Calculations on AsOF (space group #2) (at 8 gigapascals) with PBEsol+D3 yield an average volume per atom of 11.9 Å3/atom. With r2SCAN+D3(BJ), we obtain for Li2NaTaS4 (space group #111) an average volume per atom of 30.4 Å3/atom. Calculations on CaZn2TeO6 (space group #146) with DFT-r2SCAN yield an average volume per atom of 11.8 Å3/atom. With DFT-r2SCAN, we obtain for indium(III) antimonide (InSb) (space group #36) an average volume per atom of 35.2 Å3/atom. When InSb (F-43m) is measured, the volume is 33.85 Å³/atom (diffraction). Calculations on HfNbO4 (space group I-4m2) (at 12 GPa) with SCAN yield an average volume per atom of 12.7 Å3/atom. With r2SCAN+rVV10, we obtain for InAl2Se3 (space group #12) an average volume per atom of 26.7 Å3/atom. With DFT-PBEsol, we obtain for ordered In0.2Al0.8P (space group #160) an average volume per atom of 21.4 Å3/atom. With DFT-r2SCAN, we obtain for Al2NP (space group #8) an average volume per atom of 14.7 Å3/atom. With DFT-HSE06, we obtain for Ca2Pd3Ga (space group R-3m) an average volume per atom of 19.0 Å3/atom. With SevenNet-l3i5+D3(BJ) (machine-learned potential), we obtain for AgCd2InS4 (space group #121) (at 1.5 gigapascals) an average volume per atom of 24.1 Å3/atom. With HISS, we obtain for La4Cu3Ge (space group #25) ((001)-plane biaxial strain: +2.4%) an average volume per atom of 26.7 Å3/atom. With DFT-r2SCAN, we obtain for BaAl2S2Se2 (space group #66) an average volume per atom of 27.6 Å3/atom. Calculations on La3SnN (space group Pm-3m) with DFT-HSE06 yield an average volume per atom of 26.5 Å3/atom. With PET-OMat-S (machine-learned potential), we obtain for mercuric telluride (HgTe) (space group #216) ((110)-plane biaxial strain: +1.5%) an average volume per atom of 37.8 Å3/atom. Measurements on unstrained HgTe (F-43m) find a volume of 33.70 Å³/atom (diffraction). With SevenNet-l3i5 (machine-learned potential), we obtain for KLi2F3 (space group #139) an average volume per atom of 12.3 Å3/atom. Calculations on HfInN2 (space group #123) with DFT-r2SCAN yield an average volume per atom of 12.4 Å3/atom.